PBEsol run on PtCo3SnS2 in R-3m finished: largest local magnetic moment (spin contribution) = 0.771 Bohr magnetons
AM05 run on MgCoO₃ in R3̄, #148 finished: largest local magnetic moment (spin contribution) = 0.724 Bohr magnetons
PBE run on Ni₂H in R3̄m, #166, antiferromagnetic order between adjacent (112̄0) planes finished: largest local magnetic moment (spin contribution) = 0.000 Bohr magnetons, energy with respect to the ferromagnetically initialized state = 2.36 meV per Ni atom
r2SCAN run on NaMn₂InTe₄ in I4̄2m, #121, uniaxially strained by +4.5% along [110], zero transverse strain finished: largest local magnetic moment (spin contribution) = 4.366 Bohr magnetons
r2SCAN run on VRh2O6 in P42/mnm finished: largest local magnetic moment (spin contribution) = 0.840 Bohr magnetons
HSE06 run on EuB₆ in Pm3̄m, #221 finished: largest local magnetic moment (spin contribution) = 6.664 Bohr magnetons
mBJ run on CrTaO₄ in I4₁md, #109 finished: largest local magnetic moment (spin contribution) = 2.751 Bohr magnetons
PBE+U run on Ba₅Co₂SbO₁₀ in P1, #1 finished: largest local magnetic moment (spin contribution) = 2.540 Bohr magnetons
r2SCAN run on spinel CdCr₂Se₄ in Fd3̄m, #227, uniaxial [111] strain of +2% finished: largest local magnetic moment (spin contribution) = 3.197 Bohr magnetons
PBE+U run on Ca3VRhO6 in R-3c finished: largest local magnetic moment (spin contribution) = 1.890 Bohr magnetons
r2SCAN run on SrCr₃O₆ in C2/m, #12 finished: largest local magnetic moment (spin contribution) = 2.810 Bohr magnetons
PBE+U run on CoNi₅O₈ in F4̄3m, #216 finished: largest local magnetic moment (spin contribution) = 3.040 Bohr magnetons
LDA run on CrMoN₂ in P3̄m1, #164, P3̄m1 configuration, 62% heteroatomic pairs (remark: doubtful) finished: largest local magnetic moment (spin contribution) = 0.000 Bohr magnetons
PBE+U run on La₃Mn₅HfO₁₄ in P321, #150 finished: largest local magnetic moment (spin contribution) = 4.250 Bohr magnetons
r2SCAN run on La₂V₂O₇ in I4₁/a, #88 finished: largest local magnetic moment (spin contribution) = 1.040 Bohr magnetons
PBE+U run on MgMnSe2 in P-4m2 finished: largest local magnetic moment (spin contribution) = 4.586 Bohr magnetons
r2SCAN run on Rb₂IrF₆ in P3̄m1, #164 finished: largest local magnetic moment (spin contribution) = 0.523 Bohr magnetons
r²SCAN+rVV10 run on FeCl₂ in C2/m, #12, in the unit cell of MnCl₂ finished: largest local magnetic moment (spin contribution) = 3.610 Bohr magnetons; vs experiment: unstrained FeCl2 (hexagonal, R-3m): ordered moment = 4.4 μB (for Fe, neutron diffraction)
r2SCAN run on SrP₂V₂O₈ in R3̄, #148 finished: largest local magnetic moment (spin contribution) = 2.460 Bohr magnetons
HSEsol run on Sr2MgReO6 in Fm-3m finished: largest local magnetic moment (spin contribution) = 0.486 Bohr magnetons
PBEsol run on Mn₅O₈ in C2/m, #12, (001) biaxial strain, ε = +2% (remark: doubtful: this method may have relaxed the cell to another structure than the given one) finished: largest local magnetic moment (spin contribution) = 4.007 Bohr magnetons, strain energy per atom = 5.063 meV atom⁻¹, average in-plane normal stress (+ tensile, − compressive) = 4.303 GPa; vs experiment: unstrained Mn5O8 (C2/m): ordered moment = 3.8 μB (for Mn, 9 K, neutron powder diffraction)
r2SCAN run on RbFeF4 in P4/mmm, +2% biaxial strain in the (001) plane (remark: doubtful: the result may have an error that comes from the set-up or the analysis) finished: largest local magnetic moment (spin contribution) = 3.932 Bohr magnetons
PBE run on NaNdO₂ in I4₁/amd, #141 (remark: not the ground state; doubtful: the run may have ended in a false, metastable or unconverged electronic or spin state) finished: largest local magnetic moment (spin contribution) = 2.876 Bohr magnetons
r2SCAN run on BaSrRuSnO₆ in I4̄, #82 finished: largest local magnetic moment (spin contribution) = 1.489 Bohr magnetons
r2SCAN run on KCr3TaO9 in Pmn21 finished: largest local magnetic moment (spin contribution) = 2.350 Bohr magnetons
LDA run on KCoO₂ in Cmme, #67 finished: largest local magnetic moment (spin contribution) = 2.200 Bohr magnetons
PBE+U run on Cu₂CoSnS₄ in Fmm2, #42, uniaxial [001] strain of +3% finished: largest local magnetic moment (spin contribution) = 2.410 Bohr magnetons
r2SCAN run on PVO4 in Cmmm, -2.4% biaxial strain in the (001) plane finished: largest local magnetic moment (spin contribution) = 1.319 Bohr magnetons; vs experiment: unstrained PVO4 (Cmcm): ordered moment = 0.8 μB (for V, 2 K, neutron powder diffraction)
PBEsol run on CoCrO₄ in Pnma, #62, +3% shear deformation between [001] and [100] finished: largest local magnetic moment (spin contribution) = 0.622 Bohr magnetons, strain energy per atom = 1.649 meV atom⁻¹, τ = 1.723 GPa
LDA run on Mo₂Co in Fm3̄m, #225 (remark: not the ground state; doubtful) finished: largest local magnetic moment (spin contribution) = 0.000 Bohr magnetons
r2SCAN run on KBa₂Co₃O₆ in Fmm2, #42 finished: largest local magnetic moment (spin contribution) = 1.640 Bohr magnetons
r2SCAN run on KLuCo₂F₈ in I422, #97 finished: largest local magnetic moment (spin contribution) = 2.770 Bohr magnetons